Simulation summary

[DFT (PBEsol)] GaAuHf [F-43m] (remark: without LO-TO splitting): highest Γ-point phonon frequency = 176 cm^-1
[r2SCAN-L] Cu3Au-type Pt₃Ti: atomic volume = 15 Å3/atom; vs measured: volume 14.80 Å³/atom (diffraction)